Computed values

K2Na2Zn3F10 [I4/mmm] by HSE => theoretical lowest direct bandgap 7.35 eV
LiNdO2 [P4/mmm, #123] by HSE (remark: 4f levels left out) => theoretical lowest direct bandgap 2.27 eV
ThN2 [C2/c, #15] by r²SCAN => theoretical lowest direct bandgap 1.63 eV
BaCuScS3 [P21/m, #11] by HSEsol => theoretical lowest direct bandgap 1.40 eV, crystallographic density D_x 4.39 g/cm³, energy relative to competing phases 28 meV/atom; vs lab value: BaCuScS3 (Cmcm): optical gap 2.06 eV (at an unstated temperature, by diffuse reflectance, on a powder)
AlPO4 [I-4, #82] by HSE => theoretical lowest direct bandgap 7.66 eV
Sr2ZnGe2OS6 [P-421m, #113] by r2SCANh => theoretical lowest direct bandgap 3.65 eV, crystallographic density D_x 3.57 g/cm³, energy relative to competing phases -39 meV/atom; vs lab value: band gap 3.0 eV (optical), density 3.61 g/cm³ (tetragonal, experimental density)
BaSi2O5 [P-3, #147] by HSE => theoretical lowest direct bandgap 6.48 eV
Sr2PbSnS4 [P2/m] by r2SCAN+rVV10 => theoretical lowest direct bandgap 1.72 eV
Ho5O5Br3Cl2 [C2/m, #12] by HSE (remark: 4f levels left out) => theoretical lowest direct bandgap 5.26 eV
Li2VIO7 [P-1, #2] by r2SCAN+U => theoretical lowest direct bandgap 2.02 eV
K2PtS2 [Immm, #71] by HSE => theoretical lowest direct bandgap 3.06 eV, crystallographic density D_x 4.59 g/cm³, energy relative to competing phases -97 meV/atom
triclinic RuP4 by HSE => theoretical lowest direct bandgap 2.13 eV; vs lab value: band gap 0.64 eV (h, triclinic, powder, 400 to 550 K, thermal gap, twice the resistivity activation energy, resistivity vs temperature)